Computed values

With BEEF-vdW, we obtain for Sc3Au2Hg (space group P4/mmm) an atomic volume of 20.8 Å3/atom.

Calculations on BiBaCs (space group P4/nmm) (P = 3 GPa) with r2SCAN yield an atomic volume of 46.4 Å3/atom.

Calculations on Ba2Mo2CO5 (space group P4/mmm) with PBEsol yield an atomic volume of 13.1 Å3/atom.

With PBEsol, we obtain for 4H-Ge (space group P63/mmc) an atomic volume of 22.8 Å3/atom. Measurements on Ge (Fd-3m) find a volume of 22.64 Å³/atom (298 K, diffraction).

With HSE06+D3, we obtain for C32H22O2 (space group P21/c) (P = 2 GPa) an atomic volume of 8.5 Å3/atom. Experiment gives C32H22O2 (P21/c) at ambient pressure a volume of 9.72 Å³/atom (93 K, diffraction).

With EAM (force field), we obtain for Al5Co2Ta (space group I4/mmm) (P = 3 GPa) (remark: doubtful: it relaxed to a cell whose proportions differ from the given one's by over 8%) an atomic volume of 14.8 Å3/atom.

Calculations on Hf2Cu2In2Se5S (space group Pm) (uniaxial [100] strain of +1.5%) with MACE-MPA-0 (machine-learned potential) yield an atomic volume of 24.7 Å3/atom.

With GFN1-xTB (tight binding), we obtain for AgCuMgI4 (space group Aem2) an atomic volume of 34.7 Å3/atom.

With MACE-MPA-0 (machine-learned potential), we obtain for NiCo4Fe5 (space group P4/mmm) an atomic volume of 11.7 Å3/atom.

Calculations on AgCuCdSiSe4 (space group I-4) with vdW-DF3-opt1 yield an atomic volume of 23.6 Å3/atom.

With r2SCAN+D3(BJ), we obtain for C7H11NO4 (space group P21) (P = 1 GPa) an atomic volume of 7.4 Å3/atom. In the lab, C7H11NO4 (P21) at ambient pressure shows a volume of 8.09 Å³/atom (100 K, diffraction).

Calculations on SnGaFeZr6 (space group P-6) (under biaxial strain of -1% in the (0001) plane) with PBEsol yield an atomic volume of 19.8 Å3/atom.

Calculations on Cu4Si2SeSTe4 (space group Cm) with r2SCAN yield an atomic volume of 23.5 Å3/atom.

Calculations on GeSi5 (space group C222) (under biaxial strain of -1.5% in the (001) plane) with r2SCAN yield an atomic volume of 20.1 Å3/atom.

With rVV10, we obtain for CdI2-type nickel dioxide (uniaxial [1-100] strain of -1.6%) (remark: doubtful: it relaxed to a cell whose proportions differ from the given one's by over 8%) an atomic volume of 9.9 Å3/atom.

With r2SCAN, we obtain for MoNiMn2O6 (space group R3) (remark: doubtful) an atomic volume of 10.3 Å3/atom.

Calculations on CuNb (space group Pm-3m) with LDA yield an atomic volume of 14.3 Å3/atom.

Calculations on C6H16B2Cl4N2 (space group P-1) (under biaxial strain of +3% in the (001) plane) with rVV10 yield an atomic volume of 10.1 Å3/atom.

With BLYP, we obtain for Mg2Au2Ga (space group Immm) (remark: doubtful: it relaxed to a cell whose proportions differ from the given one's by over 8%) an atomic volume of 20.6 Å3/atom.

With MEAM (force field), we obtain for PdAl2 (space group Fm-3m) (at 16 GPa) an atomic volume of 13.9 Å3/atom.

With r2SCAN+rVV10, we obtain for CH3N3O2S (space group P-1) (+2% uniaxial strain along [001]) an atomic volume of 11.0 Å3/atom. In experiments on unstrained CH3N3O2S (P-1), the volume is 11.45 Å³/atom (120 K, diffraction).

With PBEsol, we obtain for ScInN2 (space group P-6m2) an atomic volume of 13.9 Å3/atom.

Calculations on silver aluminum telluride (AgAlTe2) (space group I-42d) (under biaxial strain of +1.5% in the (100) plane) with PBEsol yield an atomic volume of 30.1 Å3/atom. In experiments on unstrained AgAlTe2 (I-42d), the volume is 29.31 Å³/atom (diffraction).

With PBEsol, we obtain for In6N4PAs (space group P3m1) an atomic volume of 18.7 Å3/atom.